Calculated properties

- Li10Ni7Co3O20 (C2/m, #12): r²SCAN+U atomic volume 8.3 Å3/atom
- In2TeS5 (P-1, #2): HSE06+D3 atomic volume 22.9 Å3/atom
- HfO(NO3)2 (C2/c, #15): r²SCAN+rVV10 atomic volume 11.9 Å3/atom
- IrZn4 (C2/c), no spin: r2SCAN atomic volume 13.8 Å3/atom
- α-BeSO4: r²SCAN+rVV10 atomic volume 11.3 Å3/atom; vs experimental value: volume = 11.59 Å³/atom (diffraction)
- InAlO3 (R3c): HSE06 atomic volume 10.1 Å3/atom
- Rb2YSbSe2S2 (R-3m, #166): vdW-DF3-opt2 atomic volume 28.6 Å3/atom
- MnFe5 (F-43m): revTPSS atomic volume 11.4 Å3/atom